At the optB88-vdW level, MgCu2-type CaAl₂ shows a stiffness matrix element C33 of 112 GPa, a stiffness matrix element C44 of 39.2 GPa and a stiffness matrix element C66 of 39.2 GPa. According to revPBE, NiSO4·H2O in C2/c has a stiffness matrix element C33 of 80.5 GPa, a stiffness matrix element C44 of 29.6 GPa and a stiffness matrix element C66 of 32.4 GPa. When SrO (Fm-3m) is measured, the C44 is 55.87 GPa (rock salt, 298 K). According to r2SCAN+D4, rock-salt strontium monoxide in Fm3̄m, cubic has a stiffness matrix element C33 of 188 GPa, a stiffness matrix element C44 of 55.5 GPa and a stiffness matrix element C66 of 55.5 GPa. At the revPBE level, disilicon dinitride oxide in Cmc2₁, orthorhombic shows a stiffness matrix element C33 of 311 GPa, a stiffness matrix element C44 of 130 GPa and a stiffness matrix element C66 of 73.3 GPa. As measured, Bi12TiO20 (I23) has a C44 of 25 GPa (295 K, piezoelectric resonance). At the MS2 level, sillenite Bi₁₂TiO₂₀ shows a stiffness matrix element C33 of 125 GPa, a stiffness matrix element C44 of 26.0 GPa and a stiffness matrix element C66 of 26.0 GPa. Experiment gives ZrC (Fm-3m) a C44 of 159.3 GPa (rock salt, single crystal). At the HSE level, rock-salt zirconium(IV) carbide shows a stiffness matrix element C33 of 495 GPa, a stiffness matrix element C44 of 175 GPa and a stiffness matrix element C66 of 175 GPa. In the lab, PbSe (Fm-3m) shows a C44 of 15.53 GPa (cubic, single crystal, 298 K). At the revPBE level, rock-salt lead monoselenide shows a stiffness matrix element C33 of 104 GPa, a stiffness matrix element C44 of 17.2 GPa and a stiffness matrix element C66 of 17.2 GPa. When Y2Ti2O7 (Fd-3m) is measured, the C44 is 97.2 GPa (at room temperature, by resonant ultrasound spectroscopy, on a single crystal). According to revTPSS, pyrochlore yttrium dititanate has a stiffness matrix element C33 of 342 GPa, a stiffness matrix element C44 of 101 GPa and a stiffness matrix element C66 of 101 GPa. At the revTPSS level, RbTiO(PO4) in Pna21 shows a stiffness matrix element C33 of 162 GPa, a stiffness matrix element C44 of 55.2 GPa and a stiffness matrix element C66 of 44.8 GPa. At the r2SCAN0 level, Nb₂CAs MAX phase in P6₃/mmc, hexagonal shows a stiffness matrix element C33 of 429 GPa, a stiffness matrix element C44 of 193 GPa and a stiffness matrix element C66 of 139 GPa. Experimentally, KMgF3 (Pm-3m) has a C44 of 49.83 GPa. At the LAK level, perovskite potassium trifluoromagnesate shows a stiffness matrix element C33 of 166 GPa, a stiffness matrix element C44 of 52.8 GPa and a stiffness matrix element C66 of 52.8 GPa. In the lab, InSb (F-43m) shows a C44 of 30.2 GPa (cubic, single crystal, 298 K). According to HSEsol, indium monoantimonide-I has a stiffness matrix element C33 of 71.4 GPa, a stiffness matrix element C44 of 33.6 GPa and a stiffness matrix element C66 of 33.6 GPa. At the HSE level, gadolinium orthoaluminate perovskite shows a stiffness matrix element C33 of 394 GPa, a stiffness matrix element C44 of 147 GPa and a stiffness matrix element C66 of 162 GPa. According to B3LYP, rock-salt ytterbium(II) selenide in Fm3̄m, cubic has a stiffness matrix element C33 of 105 GPa, a stiffness matrix element C44 of 28.8 GPa and a stiffness matrix element C66 of 28.8 GPa. At the r2SCAN0 level, β-K2SO4-type thallous selenate (remark: it relaxed far from the starting structure) shows a stiffness matrix element C33 of 25.6 GPa, a stiffness matrix element C44 of 4.2 GPa and a stiffness matrix element C66 of 7.7 GPa. At the GGA-PBEsol level, rock-salt barium monosulfide in Fm3̄m, cubic shows a stiffness matrix element C33 of 104 GPa, a stiffness matrix element C44 of 18.2 GPa and a stiffness matrix element C66 of 18.2 GPa. At the revTPSS level, L12 Zr₃Al shows a stiffness matrix element C33 of 156 GPa, a stiffness matrix element C44 of 82.2 GPa and a stiffness matrix element C66 of 82.2 GPa. As measured, PbF2 (Fm-3m) has a C44 of 24.54 GPa (cubic, single crystal, 300 K). According to revTPSS, lead difluoride in Fm3̄m, cubic has a stiffness matrix element C33 of 108 GPa, a stiffness matrix element C44 of 22.4 GPa and a stiffness matrix element C66 of 22.4 GPa. At the optB88-vdW level, eitelite Na₂Mg(CO₃)₂ shows a stiffness matrix element C33 of 105 GPa, a stiffness matrix element C44 of 24.5 GPa and a stiffness matrix element C66 of 66.1 GPa. At the r²SCAN level, mullite-type Bi₂Ga₄O₉ shows a stiffness matrix element C33 of 222 GPa, a stiffness matrix element C44 of 68.3 GPa and a stiffness matrix element C66 of 77.3 GPa. At the r²SCAN level, MgCu2-type lanthanum dialuminide shows a stiffness matrix element C33 of 147 GPa, a stiffness matrix element C44 of 43.0 GPa and a stiffness matrix element C66 of 43.0 GPa. According to rVV10, c-indium sesquioxide has a stiffness matrix element C33 of 218 GPa, a stiffness matrix element C44 of 55.4 GPa and a stiffness matrix element C66 of 55.4 GPa. At the r²SCAN level, AuIn₂ in Fm3̄m, cubic shows a stiffness matrix element C33 of 91.4 GPa, a stiffness matrix element C44 of 24.5 GPa and a stiffness matrix element C66 of 24.5 GPa. In the lab, Bi12SiO20 (I23) shows a C44 of 24.7 GPa (cubic, single crystal, 298 K). At the BLYP level, Bi12SiO20 in I23 shows a stiffness matrix element C33 of 77.8 GPa, a stiffness matrix element C44 of 8.3 GPa and a stiffness matrix element C66 of 8.3 GPa.